{"formula": "CsSrI₃", "sg": "Cmcm", "xc": "HSE06 hybrid DFT", "calculated band gap [eV]": 4.73}
{"formula": "Li₂CoF₄", "sg": "P1", "xc": "r2SCAN meta-GGA", "calculated band gap [eV]": 1.45}
{"formula": "Ba₂SiO₄", "sg": "I4̄2m", "xc": "HSE06 hybrid DFT", "calculated band gap [eV]": 4.76}
{"formula": "CsBiGeS4", "sg": "P21", "xc": "HSE06 hybrid DFT", "calculated band gap [eV]": 2.56, "lab value": "CsBiGeS4 (monoclinic): band gap 2.28 eV"}
{"formula": "RbSn₂Br₅", "sg": "I4/mcm", "xc": "HSEsol", "calculated band gap [eV]": 2.96, "lab value": "optical gap 3.2 eV (powder, optical spectroscopy)"}
{"formula": "Cs₂Ga₂U₃O₁₃", "sg": "R3̄m", "xc": "r²SCAN+U", "calculated band gap [eV]": 2.33}
{"formula": "FeCoRhAl", "sg": "F4̄3m", "xc": "DFT (PBE)", "calculated band gap [eV]": 0.00}
{"formula": "CuInSnS4", "sg": "Imma", "xc": "HSE06 hybrid DFT", "calculated band gap [eV]": 1.33, "lab value": "CuInSnS4 (alloy, Fd-3m): band gap 1.58 eV (80 K, photoluminescence)"}
{"formula": "NbTcN", "sg": "P4/nmm", "case": "NSP calculation", "xc": "r2SCAN meta-GGA", "calculated band gap [eV]": 0.00}
{"formula": "Li₆NI₂Cl", "sg": "I4/m", "xc": "r2SCAN meta-GGA", "calculated band gap [eV]": 3.14}
{"formula": "CdGeN₂", "sg": "I4̄2d", "xc": "HSEsol", "calculated band gap [eV]": 2.12}
{"formula": "RbK₅S₃", "sg": "Imm2", "xc": "HSE06 hybrid DFT", "calculated band gap [eV]": 3.25}
{"formula": "CsNa₂BSe₃", "sg": "Pmmn", "xc": "r²SCAN+rVV10", "calculated band gap [eV]": 2.30}
{"formula": "SrTiN₂", "sg": "I4̄2d", "xc": "r²SCANh", "calculated band gap [eV]": 3.59, "lab value": "SrTiN2 (P4/nmm): band gap 1.63 eV (polycrystal, optical absorption edge)"}
{"formula": "ZrNI", "sg": "P21/c", "xc": "HSE06 hybrid DFT", "calculated band gap [eV]": 2.50}
{"formula": "Ag₅AsS₄", "sg": "Cmc2₁", "xc": "DFT (PBE)", "calculated band gap [eV]": 0.56}